Calculated properties

| Compound | Symmetry | Theory | Volume [A^3/atom] | experimental value |
|---|---|---|---|---|
| 2H-NbTe2 | P63/mmc | r2SCAN+rVV10 | 27.4 | NbTe2 (C2/m): volume 26.20 Å³/atom (diffraction) |
| C2CaLaSi4W4 | P4/mmm, tetragonal | r²SCAN | 16.1 | - |
| BeCr3P2Ta3 | P-62m, hexagonal | r²SCAN | 12.9 | - |
| Cs2F6HgPd | Fm-3m, cubic | HSE | 18.3 | - |
| BiF6KSr | P-6, hexagonal | HSE | 14.9 | - |
| Cr2FeSe5 | Cmcm, orthorhombic | GGA-PBEsol | 18.9 | - |
| C9W10 | R-3m, rhombohedral | r²SCAN | 10.7 | - |
| CoH6MoO6 | P1, triclinic | r2SCAN+U+rVV10 | 7.2 | - |
| Cr2Lu5O12Y | P1, triclinic | GGA-PBEsol | 12.6 | - |
| AgO6Se2Tl3 | P-3m1, trigonal | r2SCAN+rVV10 | 18.5 | - |
| perovskite scandium chromite | - | GGA-PBE | 10.1 | - |
| ReO2 (rhenium dioxide) | I4/mcm, tetragonal | GGA-PBE | 10.0 | ReO2 (Pbcn): volume 10.41 Å³/atom (diffraction) |